Simulation summary

| crystal | space group | system | experiment | method | remark | result |
|---|---|---|---|---|---|---|
| La$_2$PdPtGe$_2$N$_2$ | P-4m2 | under uniaxial strain of -0.8% in the [110] direction | - | GGA-PBEsol | - | density of states N(E) averaged over approximately E$_F$ ± 0.2 eV 0.378 states/eV per atom; energy difference ΔE with respect to the unstrained lattice 0.503 meV/atom; uniaxial stress σ (positive in tension) -1.248 GPa |
| MnFe3N4 | P-43m | - | - | GGA-PBEsol | doubtful: two programs disagree under PBEsol | ΔE$_f$ -0.3 eV/atom |
| NaSnF2Br | P21/m | - | - | GGA-PBEsol | - | ΔE$_f$ -2.1 eV/atom |
| SrScAg2Ga2 | P-3m1 | - | - | r²SCAN | - | ΔE$_f$ -0.5 eV/atom |
| C$_3$H$_3$BrO$_2$ | Cmc2$_1$ | under an applied pressure of 1 GPa | - | DD-r2SCANH | - | calculated bandgap 5.6 eV |
| Cr$_2$Ru$_3$Rh$_3$Hg$_4$ | Pmmm | in the Cr$_2$Ru$_3$Rh$_3$Zn$_4$ lattice | - | r²SCAN | - | density of states N(E) averaged over approximately E$_F$ ± 0.4 eV 0.789 states/eV per atom; spin polarization near E$_F$ 26.71 %; largest atomic spin magnetic moment 1.973 μ_B |
| rorisite (CaFCl) | P4/nmm | under biaxial strain of -1.2% in the (001) plane | - | GGA-PBEsol | - | energy difference ΔE with respect to the unstrained lattice 1.256 meV/atom; mean in-plane normal stress in the tension-positive convention -0.995 GPa |
| lithium azide | R-3m | applied [0001]–[1-100] shear of +1.12% | - | GW (G₀W₀@r2SCAN) | - | calculated bandgap 7.2 eV |
| Pb$_2$HfZrO$_6$ | Fm-3m | in the Pb$_2$HfTiO$_6$ lattice | - | GGA-PBEsol | - | m$_e$* 0.25 m0 |
| Ag$_5$Sn$_2$ | P-1 | - | - | r2SCAN-L | doubtful: it includes the strain energy of another functional's geometry | ΔE$_f$ 0.1 eV/atom |
| Al$_3$Mo$_2$Cu | P4/mmm | under biaxial strain of +2% in the (001) plane | - | r²SCAN | - | out-of-plane strain normal to (001) -1.227 % |
| SrCaMg$_4$O$_6$ | C2/m | under biaxial strain of +0.5% in the (001) plane | - | HSE | - | calculated bandgap 4.9 eV |
| AlBN2 | P3m1 | +0.75% biaxial strain in the (0001) plane | - | LDA | - | energy difference ΔE with respect to the unstrained lattice 1.626 meV/atom; mean in-plane normal stress in the tension-positive convention 4.287 GPa |
| MnAu3Ga | P21/m | no spin | - | GGA-PBEsol | - | volume 15 Å³ per atom |
| Cd$_3$STe$_2$ | Imm2 | - | - | WC | - | ΔE$_f$ -0.4 eV/atom |
| MoNi$_2$Ga | P4/mmm | - | - | PET-OMat-S (machine-learned potential) | without LO-TO splitting | highest Γ-point phonon frequency 234 cm⁻¹ |
| Ni$_2$AgCu$_2$In | P3m1 | - | - | GGA-PBEsol | - | ΔE$_f$ 0.0 eV/atom |
| Zn$_2$GaAl | C2/m | under biaxial strain of -2.4% in the (001) plane | - | r²SCAN | - | volume 15 Å³ per atom |
| Bi2Se3O10 | C2/c | - | - | MACE-MPA-0 (machine-learned potential) | - | ΔE$_f$ -1.1 eV/atom |
| MgCu$_2$SiTe$_4$ | I-42m | - | - | r²SCAN | - | volume 28 Å³ per atom |
| NbWRu2Ni4Si10 | C2, monoclinic | at 1.5 GPa | - | r²SCAN | - | density of states N(E) averaged over approximately E$_F$ ± 0.4 eV 0.245 states/eV per atom |
| MnCo$_2$Ge | Fm-3m | - | - | BLYP | - | volume 12 Å³ per atom |
| Ca$_5$Au$_4$Pb | P4/mmm | - | - | MS-B86bl | doubtful: it includes the strain energy of another functional's geometry | ΔE$_f$ -0.7 eV/atom |
| CrGaSe$_3$ | P2$_1$/m | FM ordering | - | CAM-B3LYP | - | magnetization M 0.6 μB per atom |
| VHfS$_4$ | I-4 | - | - | r²SCAN | - | ΔE$_f$ -1.1 eV/atom |
| defect chalcopyrite manganese gallium selenide | - | under uniaxial strain of +1% in the [001] direction | unstrained MnGa2Se4 (I-4): a = 5.676, c = 10.76 Å (diffraction) | HSE | - | lattice parameter a 5.722 Å; c-axis lattice parameter 10.96 Å; mass per unit volume 4.722 g/cc; avg. NN distance r$_{NN}$ 2.445 Å; shortest Ga nearest-neighbour distance 2.424 Å; longest Ga bond length in the first coordination shell 2.424 Å |
| PbSn$_4$HgSe$_6$ | P2/m | under biaxial strain of +3% in the (010) plane | - | GGA-PBEsol | - | density of states N(E) averaged over approximately E$_F$ ± 0.4 eV 0.257 states/eV per atom; energy difference ΔE with respect to the unstrained lattice 10.15 meV/atom; mean in-plane normal stress in the tension-positive convention 2.020 GPa |
| palmierite-type strontium orthovanadate | - | under biaxial strain of +3% in the (0001) plane | unstrained Sr3V2O8 (R-3m): volume 14.10 Å³/atom (diffraction) | CHGNet 0.3.0 (machine-learned potential) | - | volume 15 Å³ per atom |
| CsMoSO6 | P312 | - | - | mBEEF | - | magnetization M 0.1 μB per atom |
| InCu$_3$Se$_2$ | C2/m | - | - | HSE | - | calculated bandgap 0.8 eV |
| V$_2$MoTe$_6$ | C2/m | under uniaxial strain of +0.75% in the [100] direction | - | r2SCAN+D3(BJ) | - | longest Te bond length in the first coordination shell 2.825 Å |
| Ba2CoPtN | P4/mmm | at 2 GPa | - | r²SCAN | - | magnetization M 0.0 μB per atom |